DFT results

At the PBEsol level, WTiN [Pmn21, No. 31] shows a volume of 12 Å³ per atom.
At the PBE level, InGe2NbO6 [P4/mmm] shows a calculated smallest direct gap of 1.646 eV.
According to PBE+D3(BJ), Mo4S3Se4Te [Pm, No. 6] (remark: doubtful) has a mean electron effective mass of 0.79 electron masses.
According to PBEsol, ordered Hf0.25Ti0.75O2 [C222, No. 21] (under 8 GPa) has a volume of 12 Å³ per atom.
At the PET-OMat-S (machine-learned potential) level, Cu2InAlSe4 [I-4, No. 82] (ε_[100] = -3%, uniaxial) shows a volume of 24 Å³ per atom.
According to SevenNet-0 (machine-learned potential), InAlO3 [R3c] has a bulk modulus of 161 GPa.
According to r²SCAN, Mg3Ir [P63/mmc] (+4.5% biaxial strain in the (0001) plane) has a calculated band gap of 0.0 eV.
According to PBEsol, NbW2MoS8 [P-6m2, No. 187] (remark: doubtful: it includes the strain energy of another functional's geometry) has a formation energy of -1.0 eV per atom.
According to r²SCAN, Cd3PSb [Cmme, No. 67] (remark: doubtful) has a density of states within about 0.2 eV of the Fermi level of 0.242 states/eV per atom.
At the PBE+U level, EuCr4Al8 [I4/mmm] shows a calculated gap between filled and empty bands at the mesh's k-points, which can be wider than the band gap (0 if under 0.1 eV) of 0.00 eV.
At the PBE level, KBa4Sb3O [I4/mcm] shows a volume of 37 Å³ per atom.
According to r2SCAN+rVV10, HfPtSi4 [Amm2, No. 38] (under 4 GPa) has a density of states within about 0.2 eV of the Fermi level of 0.405 states/eV per atom.
At the WC level, Ga2NP [P-3m1] shows a density of states within about 0.2 eV of the Fermi level of 0.327 states/eV per atom and a mean Fermi velocity of 9.078 10⁵ m/s.
According to PBE, Mo3Fe3AlGe [Pm, No. 6] (under biaxial strain of +0.8% in the (010) plane) has a density of states within about 0.2 eV of the Fermi level of 0.761 states/eV per atom, a spin polarisation near the Fermi level of -3.82 %, a largest spin moment on one atom of 2.181 μB, an energy relative to the unstrained cell of 1.438 meV/atom and a mean in-plane stress, positive in tension of 2.417 GPa.
According to HSE06@PBE, Hf2SeSF4 [P4/mmm, No. 123] (applied [001]–[110] shear of +5.4%) has a calculated band gap of 2.2 eV.
According to PBE, Li4AuF5 [R-3m, No. 166] has a density of 5.527 g/cm³, a mean distance to the nearest neighbour of 2.080 Å, a lattice constant a of 2.889 Å, a lattice constant c of 39.88 Å and a mean distance from the Au site to its 6 nearest neighbours of 2.622 Å.
According to PET-OMat-S (machine-learned potential), rutile-type BeF2 [P42/mnm, No. 136] has an energy relative to the P3121 structure of 289.0 meV/atom.
At the PBE level, ScPb2TaO6 [Amm2, No. 38] (under biaxial strain of +2% in the (001) plane) (remark: without LO-TO splitting) shows a highest zone-center phonon frequency of 676 cm⁻¹. Experiment gives unstrained ScPb2TaO6 (Fm-3m) a highest zone-centre phonon of 823 cm⁻¹ (single crystal, Raman scattering).
According to PBEsol, MnCoSeTe [P3m1, No. 156] (ε_[0001] = +1.5%, uniaxial) has a lattice constant a of 3.720 Å, a lattice constant c of 5.658 Å, a density of 7.847 g/cm³, a mean distance to the nearest neighbour of 2.513 Å, a shortest distance from Co to its first shell of neighbours of 2.458 Å and a longest distance from Co to its first shell of neighbours of 2.632 Å.
According to PBE, CuCoP [P-62m, No. 189] has a density of states within about 0.2 eV of the Fermi level of 0.741 states/eV per atom.
At the PBE level, PbTe [P63/mmc] shows a formation energy of -0.4 eV per atom. Experimentally, PbTe (Fm-3m) has a formation enthalpy of -70.7 kJ/mol (298 K).
According to PBE, ordered PtGe0.375Si0.625 [Pm, No. 6] (under biaxial strain of +0.5% in the (001) plane) has a density of states within about 0.4 eV of the Fermi level of 0.250 states/eV per atom.
At the PBE level, HfSnSi2O8 [I-4m2, No. 119] shows a mean electron effective mass of 0.41 electron masses.
At the PBE level, ScCdInO4 [Imma, No. 74] ([100] axis strained by +3%, remaining dimensions unchanged) shows a mean electron effective mass of 0.25 electron masses.
According to rev-vdW-DF2, ZrSi4CGe4 [R3m, No. 160] has a density of 4.280 g/cm³, a mean distance to the nearest neighbour of 2.269 Å, a lattice constant a of 3.734 Å, a lattice constant c of 48.77 Å and a mean distance from the Zr site to its first shell of neighbours of 2.076 Å.
At the PBE level, OsIrGe [P4/nmm] (remark: doubtful: it includes the strain energy of another functional's geometry) shows a formation energy of 0.3 eV per atom.
According to HSE06@PBE, ordered Mg0.5Hg0.5S [R3m, No. 160] (under biaxial strain of +3% in the (0001) plane, other dimensions fixed) has a calculated smallest direct gap of 1.515 eV.
At the MACE-MPA-0 (machine-learned potential) level, CuZnO2 [P3m1] shows a shear modulus (Hill average) of 23.15 GPa, a Young's modulus (Hill average) of 65.44 GPa, an elastic constant C11 of 164.2 GPa, an elastic constant C12 of 123.4 GPa, an elastic constant C13 of 96.84 GPa and an elastic constant C33 of 173.1 GPa.
At the PBE level, Au6In4SnBi [C2/m] (-1.2% biaxial strain in the (010) plane) (remark: doubtful) shows an energy relative to the unstrained cell of 1.724 meV/atom.
At the PBE level, HfTa5C6 [C2/m, No. 12] (applied [010]–[001] shear of +1.5%) shows a calculated band gap of 0.0 eV.
According to r²SCAN, ordered Cd0.5Hg0.5Se [R3m, No. 160] (under biaxial strain of -3% in the (0001) plane) has a lattice constant a of 4.233 Å, a lattice constant c of 21.92 Å, a density of 6.899 g/cm³, a mean distance to the nearest neighbour of 2.639 Å, a shortest distance from Se to its first shell of neighbours of 2.631 Å and a longest distance from Se to its first shell of neighbours of 2.654 Å.
At the MACE-MPA-0 (machine-learned potential) level, LuGa2AlO6 [R3, No. 146] shows a lowest optical phonon at the zone centre (negative if imaginary) of 137.7 cm⁻¹.